First-principles data

With PBE, we obtain for ordered Hf₀.₄Ti₀.₆N (space group #166) (ε_[112̄0] = +1%, uniaxial) a c lattice constant of 37.48 Å, a calculated density of 8.987 g/cm^3, a mean distance to the closest neighbouring atom of 2.173 Å, a shortest Hf–X distance (X in the first shell) of 2.213 Å, a d_max from Hf to its first coordination shell of 2.228 Å and a mean lateral strain ε_lat of -0.236 %.
With HSEsol, we obtain for TiSiN₂O (space group #9) (ε_[001] = +1%, uniaxial) a theoretical lowest direct band-gap energy E_dir of 3.751 eV.
With PBE, we obtain for Sc₂CaSnO₆ (space group #146) a unit cell dimension a of 5.499 Å, a c lattice constant of 14.68 Å, a calculated density of 4.466 g/cm^3 and a mean distance to the closest neighbouring atom of 2.095 Å.
With PBEsol, we obtain for NaNiO₂ (sodium nickel oxide) (space group #14) an atomic volume of 9.8 Å3/atom. As measured, NaNiO2 (C2/m) has a volume of 9.98 Å³/atom (diffraction).